First-principles data

Crystal & Space group & Case & experiment & Functional & Remark & Result \\
\hline
triclinic Hf$_4$Zr$_3$SbO$_{16}$ & No. 1 & - & - & DFT-HSE06 & - & calculated electronic band gap 1.96 eV \\
AlTiSbO6 & Pnc2 & - & - & DFT-r2SCAN & - & formation energy -2.63 eV per atom \\
orthorhombic manganese vanadium oxide (Mn$_3$V$_2$O$_8$) & No. 64 & - & volume = 11.99 Å³/atom (diffraction) & r2SCAN+U & - & mean atomic volume 11.9 Å3/atom \\
monoclinic In$_4$(P$_2$O$_7$)$_3$ & No. 5 & - & - & a search for surface states (r2SCAN) & - & calculated E$_g$(surface, semilocal) 2.13 eV \\
tetragonal CeNbRu$_2$ intermetallic & No. 123 & - & - & DFT-r2SCAN & - & ρ$_{calc}$ 10.09 g/cm^3; E$_{compound}$ − E$_{competing}$ phases 98 meV/atom; crystal binding energy relative to isolated atoms 6.06 eV per atom; N(E$_F$) 1.17 per eV per atom \\
trigonal nickel copper germanide (Ni$_3$Cu$_7$Ge$_2$) & No. 164 & - & - & DFT-r2SCAN & - & ρ$_{calc}$ 9.09 g/cm^3; crystal binding energy relative to isolated atoms 4.10 eV per atom; N(E$_F$) 0.429 per eV per atom \\
Zr2O2Te & P-3m1 & (10-10) surface & - & DFT-r2SCAN & perhaps lowered by a distortion & γ$_{surf}$ 0.27 J m-2 \\
anatase (TiO$_2$) & - & - & formation enthalpy = -939.7 kJ/mol, or -3.246 eV/atom (anatase, 298 K) & DFT-HSE06 & - & formation energy -3.21 eV per atom \\
monoclinic LiAlGe$_2$N$_4$ & No. 7 & v$_{\mathrm{N}}$ & - & the study of a defect in HSE06 (with r2SCAN's lattice and size correction) & - & HSE06 donor charge transition level below the conduction band minimum 1.72 eV; defect acceptor ionization energy E$_A$ − E$_V$ calculated with HSE06 3.31 eV; distance of the deepest anion-vacancy transition level from the closest band edge in HSE06 1.72 eV \\
orthorhombic Mg$_3$GeTa$_6$O$_{20}$ & No. 35 & - & - & DFT-HSE06 & - & mean atomic volume 11.2 Å3/atom \\
CoNi2 & P63/mmc & - & - & DFT-r2SCAN & - & maximum local magnetic moment 2.00 Bohr magnetons; saturation magnetic polarisation J$_s$ 1.22 T; magnitude of the spin polarisation of the Fermi-level density of states 75 %; energy gain of the FM state over the most stable alternative spin configuration 14 meV per magnetic atom \\
orthorhombic La$_2$Cu$_2$Pb intermetallic & No. 65 & - & - & DFT-r2SCAN & - & bulk modulus K 61 GPa \\
LaAlN2 & Pnma & (112) surface & - & DFT-r2SCAN & on (112), C next to La, H to La and N & r2SCAN CH$_4$(g) dissociative chemisorption barrier 0.56 eV; r2SCAN activation energy for dissociation of adsorbed CH$_4$ 0.79 eV; E$_{TS}$ for CH$_4$ dissociation in r2SCAN 0.56 eV \\
cubic Ca$_4$Ir$_3$ intermetallic & No. 220 & - & - & DFT-r2SCAN & - & mean atomic volume 22.7 Å3/atom \\
LaB3N4 & P-62c & - & - & r2SCAN+rVV10 & - & total magnetic moment per atom 0.00 μB/atom \\
orthorhombic TaNi$_2$Ru intermetallic & No. 40 & (100)-oriented surface, spin polarisation off & - & DFT-r2SCAN & - & γ$_{surf}$ 2.57 J m-2 \\